| crystal | symmetry | theory | worst-case Pourbaix instability ΔG_pbx normalised per cobalt atom (pH = 0, E = −0.2 to 0.2 V) [eV] |
|---|---|---|---|
| CoAs2 | Pnnm | derived from a Pourbaix diagram (r²SCAN, with tabulated energies of ions and oxides) | 1.4 |